Compound  Symmetry  experiment  Method  Mean atomic volume [Å³/atom]
wurtzite cadmium(II) selenide  P6_3mc  volume 28.05 Å³/atom (diffraction)  MACE-MPA-0+D3(BJ) (machine-learned potential)  29.0
NbK3O4  I-42m  -  DFT (PBEsol)  21.4